At the r2SCAN level, hexagonal PtAu [P-6m2] (uniaxial strain ∥ [0001]: +1%) shows an electronic DOS in a window of about ±0.2 eV centered on the Fermi energy of 0.457 states/eV per atom, an average Fermi velocity of 8.135 10⁵ m/s, a ΔE vs. the undeformed cell of 0.980 meV/atom and a σ (uniaxial, tension positive) of 1.668 GPa.

According to PBEsol, hexagonal Hf6NiSb2 [P-62m] ((0001)-plane biaxial strain: -0.5%) has a relative change in the (0001) interplanar spacing of 0.483 %.

According to PET-OMat-S+D3(BJ) (machine-learned potential), trigonal MgZn3O4 [P3m1] (-3.6% biaxial strain parallel to (0001), zero out-of-plane strain) has a ΔE vs. the undeformed cell of 32.14 meV/atom and a mean biaxial stress (tension positive) of -12.65 GPa.

At the PET-OMAD-S (machine-learned potential) level, RbC8 [Fddd] shows a volume per atom of 13 Å^3/atom.

At the PBEsol+SOC level, a sheet of TiMo3Se4Te4 (on the lattice of Hf3TiSe4Te4) (remark: doubtful) shows a VBM depth below vacuum of 5.1 eV.

According to PBEsol, rhombohedral NiIr [R-3m] (using the NiCu cell parameters) has an average nearest-neighbour interatomic distance of 2.473 Å and an average distance from the Ir site to its 12 nearest neighbors of 2.479 Å.

At the PBE level, rhombohedral GeSi13 [R3m] (uniaxial strain ∥ [1-100]: -2%) shows a ΔE vs. the undeformed cell of 4.063 meV/atom and a σ (uniaxial, tension positive) of -3.147 GPa.

At the r2SCAN level, monoclinic ZrS2 (zirconium disulfide) [P2_1/c] shows a formation enthalpy of -1.8 eV atom⁻¹. Measurements on ZrS2 (P-3m1) find a formation enthalpy of -573 kJ/mol (powder, assessed value from the OECD NEA thermochemical review).

At the PBEsol level, ScBiO2Te [I4mm] shows a lowest optical-branch frequency at the BZ center (negative for an imaginary mode) of 56.97 1/cm.

At the r2SCAN level, cubic Cu2Se (copper(I) selenide) [Pn-3m] shows a Poisson's ratio (Voigt–Reuss–Hill average) of 0.495, a polycrystalline longitudinal elastic wave velocity v_l of 3.465 km s⁻¹, a S-wave velocity of the polycrystalline material of 0.334 km s⁻¹ and a Debye temperature from elastic constants of 40.00 K. When Cu2Se (α, Fm-3m) is measured, the Debye temperature is 235 K.

According to PBE, cubic Na2MoO4 (sodium molybdate) [Fd-3m] ((111)-plane biaxial strain: -0.75%) has an a of 9.190 Å, a density of 3.525 g/cm3, an average nearest-neighbour interatomic distance of 1.966 Å, a shortest Na–neighbor distance in the first coordination shell of 2.415 Å, a maximum distance from Na to its first-shell neighbors of 2.437 Å and a relative change in the (111) interplanar spacing of 0.626 %. When unstrained Na2MoO4 (Fd-3m) is measured, a = 9.109 Å (298 K, diffraction). When unstrained Na2MoO4 (cubic, H1_1 type, Fd-3m) is measured, the density is 3.6 g/cm³.

At the PET-MAD-S 1.6 (machine-learned potential) level, monoclinic GaSb11 [Cm] shows a volume per atom of 30 Å^3/atom.

At the HSE06 level, hexagonal Hg (mercury) [P6_3/mmc] shows a calculated band gap of 0.0 eV. Measurements on Hg (solid, R-3m) find a band gap of 0 eV (a metal, no gap).

At the PBEsol level, KFeSe2 [C2/c] (-1.5% biaxial strain in the (001) plane) shows a total magnetic moment per atom of 0.0 μB/atom.

At the revTPSS level, rhombohedral Ti5Al2C3 [R-3m] ((0001)-plane biaxial strain: -3%) shows a volume per atom of 12 Å^3/atom.

According to PBEsol, orthorhombic Fe2MnPd3Ni2 [Amm2] (remark: not the ground state) has an electronic DOS in a window of about ±0.2 eV centered on the Fermi energy of 0.946 states/eV per atom, a DOS spin polarization near E_F of -64.84 % and a maximum spin magnetic moment on a single atom of 3.472 μ_B.

According to PBE, ZnSiN2 [R3m] (+1.6% biaxial strain in the (0001) plane, other dimensions held) (remark: without LO-TO splitting) has a highest optical phonon frequency at Γ of 962 1/cm.

At the PBE level, trigonal WMo3N4 [P-3m1] (uniaxial strain ∥ [1-100]: +2%) shows an electronic DOS in a window of about ±0.2 eV centered on the Fermi energy of 0.434 states/eV per atom, a ΔE vs. the undeformed cell of 5.719 meV/atom and a σ (uniaxial, tension positive) of 9.101 GPa.

According to MACE-MPA-0 (machine-learned potential), cubic Li3TlTe3 [Pm-3m] has a volume per atom of 32 Å^3/atom.

At the PBEsol level, hexagonal MoP (molybdenum phosphide) [P6_3/mmc] ((0001)-plane biaxial strain: +3%) (remark: without LO-TO splitting) shows a highest optical phonon frequency at Γ of 442 1/cm. In the lab, unstrained MoP (P-6m2) shows a highest zone-centre phonon of 409 cm⁻¹ (single crystal, Raman at room temperature).

At the LDA level, orthorhombic Ta2Si2CGe3 [Cmm2] (P = 12 GPa) shows an a of 8.622 Å, a lattice parameter b of 15.58 Å, a unit cell dimension c of 3.378 Å, a density of 9.487 g/cm3, an average nearest-neighbour interatomic distance of 2.267 Å and a shortest Ge–neighbor distance in the first coordination shell of 2.434 Å.

At the PBEsol level, triclinic KHg [P-1] shows an electronic DOS in a window of about ±0.2 eV centered on the Fermi energy of 0.456 states/eV per atom.

At the HSE06@PBE level, rhombohedral MgHgS2 [R3m] ((0001)-plane biaxial strain: -2.4%) shows a calculated smallest direct gap of 1.762 eV.

According to r2SCAN+rVV10, rhombohedral WNb4C5 [R-3m] has a volume per atom of 11 Å^3/atom.

At the AM05 level, hexagonal LuAuGe [P6_3mc] (uniaxial strain ∥ [11-20]: +1.5%) shows a volume per atom of 20 Å^3/atom. As measured, unstrained LuAuGe (P63mc) has a volume of 19.68 Å³/atom (diffraction).

According to PBE, monoclinic LaScTa2O8 [P2] (using the YScTa2O8 cell parameters) (remark: doubtful) has a reciprocal of the direction-averaged inverse hole effective mass of 1.732 m_0.

At the PBEsol level, an atomically thin sheet of BiSbSe3 shows an a of 4.051 Å, a lattice parameter b of 7.034 Å, an average nearest-neighbour interatomic distance of 2.828 Å, a thickness excluding van der Waals radii of 6.947 Å, a shortest Bi–neighbor distance in the first coordination shell of 2.847 Å and a maximum distance from Bi to its first-shell neighbors of 3.027 Å.

According to PET-OMat-S (machine-learned potential), Hf4ZrC2N3 [Imm2] (+3% biaxial strain in the (001) plane) has a volume per atom of 13 Å^3/atom.

At the PBE level, hexagonal Lu3Co11B4 [P6/mmm] shows a volume per atom of 12 Å^3/atom.

According to PBEsol, MnP-type platinum silicide has an a of 5.585 Å, a lattice parameter b of 3.608 Å, a unit cell dimension c of 5.913 Å, a density of 12.44 g/cm3, an average nearest-neighbour interatomic distance of 2.422 Å and a shortest Si–neighbor distance in the first coordination shell of 2.422 Å. In experiments on PtSi (Pnma), a = 5.595, b = 3.603, c = 5.932 Å (diffraction, on the paper's own axes) and the density is 12.4 g/cm³ (orthorhombic, 298 K).

At the PBEsol level, an atomically thin sheet of Ge2P2Te (+1.2% in-plane biaxial strain) shows a calculated band gap of 0.0 eV.

At the PBE+D3 level, tetragonal Cs2IBr [P4/mmm] shows a volume per atom of 47 Å^3/atom.